DFT results

As measured, CuO (C2/c) has a volume of 10.11 Å³/atom (diffraction). We ran r²SCAN on CuO [P3m1] and found that its average volume per atom is 11 Å3/atom. We ran MS0 on rhombohedral BSiSbN4 [R3, no. 146] and found that its average volume per atom is 15 Å3/atom. When tetragonal Zn2Hg2Se3Te [P-4m2, no. 115] is calculated with PET-OMat-S (machine-learned potential), the second-order elastic constant C44 is 25.27 GPa, the ν_VRH is 0.320, the polycrystalline longitudinal sound velocity is 3.283 km/s, the polycrystalline transverse sound velocity is 1.688 km/s and the elastic-constant Debye temperature T_D is 184.4 K. We ran AM05 on rhombohedral GaInSe2 [R3m, no. 160] and found that its average volume per atom is 23 Å3/atom.